{"compound": "Ba3Sn2", "space_group": "P43212", "method": "PBE+D3(BJ)", "remark": "doubtful: the k-points may have missed a band edge, or a crossing of bands", "average electron effective mass [m_0]": 1.24}
{"compound": "CSiTaW", "space_group": "R3m", "method": "revTPSS", "remark": "doubtful: it includes the strain energy of another functional's geometry", "formation enthalpy [eV per atom]": -0.20}
{"compound": "ordered Ba0.5Sr0.5HfO3", "space_group": "Imm2", "system": "shear strain of +2.25% between the [100] and [010] directions", "method": "GGA-PBEsol", "average electron effective mass [m_0]": 0.58}
{"compound": "InN7Sc3Y3", "space_group": "R3m", "system": "+3% uniaxial strain parallel to [0001]", "method": "GGA-PBE", "lattice parameter a [angstrom]": 3.329, "lattice parameter c [angstrom]": 58.43, "crystal density [g/cm^3]": 5.457, "avg. NN distance rNN [angstrom]": 2.357, "minimum first-shell distance around In [angstrom]": 2.381, "longest center-to-vertex distance in the In coordination polyhedron [angstrom]": 2.381}
{"compound": "Co6Er5In11", "space_group": "Cmmm", "method": "GGA-PBE", "volume [Å³ per atom]": 20.5}
{"compound": "NiSe", "space_group": "P63mc", "method": "DFT-LDA", "remark": "doubtful: it includes the strain energy of another functional's geometry", "formation enthalpy [eV per atom]": -0.15, "observed": "NiSe (phase not stated): formation enthalpy -74.893 kJ/mol, or -0.38811 eV/atom"}
{"compound": "CoMnPd", "space_group": "I4mm", "method": "GGA-PBEsol", "crystal density [g/cm^3]": 9.780, "avg. NN distance rNN [angstrom]": 2.454, "lattice parameter a [angstrom]": 2.877, "lattice parameter c [angstrom]": 9.038, "average nearest-neighbor distance at the 10-coordinate Pd site [angstrom]": 2.665}
{"compound": "alpha-Sn", "method": "GFN1-xTB (tight binding)", "G_Hill [GPa]": 17.70, "Young's modulus (Voigt–Reuss–Hill average) [GPa]": 48.24, "C11 [GPa]": 74.46, "C12 [GPa]": 50.86, "C44 [GPa]": 23.21, "VRH Poisson's ratio": 0.363, "observed": "C11 69 GPa (inelastic neutron scattering), C12 29.3 GPa (inelastic neutron scattering), C44 36.2 GPa (gray tin, 300 K); Sn (I41/amd): shear modulus 19 GPa (single crystal), Poisson's ratio 0.36; Sn (β, I41/amd): Young's modulus 50 GPa (298 K)"}
{"compound": "CdZnTe2", "space_group": "P-4m2", "method": "GGA-PBE", "lowest optical phonon frequency at Γ (imaginary shown as negative) [cm-1]": 43.84}
{"compound": "BiBr2F2Na", "space_group": "P4mm", "method": "SevenNet-l3i5 (machine-learned potential)", "volume [Å³ per atom]": 19.8}
{"compound": "ordered Sn0.75Si0.25C", "space_group": "P-43m", "method": "GGA-PBEsol", "orientationally averaged effective hole mass (harmonic average) [m_0]": 0.523}
{"compound": "CoLa2P2Se", "space_group": "P-6m2", "method": "GGA-PBEsol", "N(E) within ~0.2 eV of EF [states/eV per atom]": 0.971, "DOS spin polarization near EF [%]": -94.14, "maximum spin magnetic moment on a single atom [μB]": 2.145}